First-principles data

crystal; symmetry; system; method; remark; mean atomic volume [A^3/atom]; experimental value
monoclinic Sc2C2N4O; C2/c, #15; -; DFT-PBEsol; -; 10; -
tetragonal BiSbO4 (bismuth antimonate); I4_1/amd, #141; -; LAK; -; 16; BiSbO4 (C2/c): volume = 12.86 Å³/atom (293 K, diffraction)
BaCu2O2; I41/amd; +1.5% biaxial strain in the (110) plane; DFT-HSE06; -; 17; unstrained BaCu2O2 (I41/amd): volume = 16.48 Å³/atom (diffraction)
trigonal ScInPo2; P-3m1, #164; -; DFT-PBEsol; -; 32; -
tetragonal WFe3Si2; P4/mmm, #123; at 6 GPa; SCAN+rVV10; -; 11; -
hexagonal PbSnSeTe; P6_3mc, #186; -; rev-vdW-DF2; -; 38; -
tetragonal GaPO4 (gallium(III) phosphate); I4_1/a, #88; at 6 GPa; PET-OMat-S (machine-learned potential); -; 11; GaPO4 (P3121) at ambient pressure: volume = 12.74 Å³/atom (293 K, diffraction)
Hf5SSe9; P3m1; -; r2SCAN+D3(BJ); -; 25; -
hexagonal ScAl2; P6/mmm, #191; -; DFT-r2SCAN; -; 18; -
monoclinic Y2Ge2O7 (yttrium digermanate); C2/c, #15; -; DFT-r2SCAN; -; 14; Y2Ge2O7 (P41212): volume = 13.02 Å³/atom (diffraction)
trigonal Hf6PtSn; P-3, #147; +3% biaxial strain parallel to (0001); DFT-r2SCAN; -; 21; -
Mg2CuF8; C2/m; -; DFT-r2SCAN; -; 11; -
Zr2N2Te; Immm; -; DFT-PBEsol; -; 19; -
rhombohedral ordered Ge0.8Sn0.2S0.8Te0.2; R3m, #160; -; MACE-MPA-0 (machine-learned potential); doubtful: it relaxed to a cell whose proportions differ from the given one's by over 8%; 24; -
rhombohedral Mg7S5Se2; R-3m, #166; -; DFT-PBEsol; -; 18; -
orthorhombic Na4Ga3Ge; Pmm2, #25; -; DFT-PBEsol; -; 26; -